First-principles data

Q: What does HSE12 give for rhombohedral N1 P1 Ti2 (space group R3m, rhombohedral) (using the Ti2NAs cell parameters)?
A: The density of states N(E) averaged over approximately E_F ± 0.2 eV is 0.098 states/eV per atom.

Q: What does SCAN give for orthorhombic Al4 Mo3 Rh1 (space group Cmmm, orthorhombic) (using the Ru3RhAl4 cell parameters)?
A: The computed band gap is 0.00 eV.

Q: What does r²SCAN give for rhombohedral Cd3 Mg2 Se3 Te2 (space group R3m, rhombohedral)?
A: The computed band gap is 0.87 eV.

Q: What does LDA give for Y3NiAl3Ge2 (space group P-62m)?
A: The density of states N(E) averaged over approximately E_F ± 0.2 eV is 0.507 states/eV per atom.

Task: estimate the r²SCAN result for trigonal Ag1 Cl6 Cs2 Rh1 (space group P-3m1, trigonal) (-1% (10-10) biaxial strain).
Answer: average volume per atom 29.0 A^3/atom

Q: What does r²SCAN give for trigonal C4 Ge2 Si5 Ta1 (space group P3m1, trigonal)?
A: The density of states N(E) averaged over approximately E_F ± 0.4 eV is 0.257 states/eV per atom.

Task: estimate the r2SCAN+D3(BJ)-ATM result for Sc2In2Y3N7 (space group R3m).
Answer: harmonic average of the effective mass of holes over crystal directions 0.629 m0

Measurements on Bi0.5Y0.5VO4 (alloy, I41/amd) find a band gap of 2.7 eV (diffuse reflectance onset).
Task: estimate the r2SCAN+D3(BJ)-ATM result for tetragonal Bi1 O8 V2 Y1 (space group I-4m2, tetragonal).
Answer: computed band gap 3.04 eV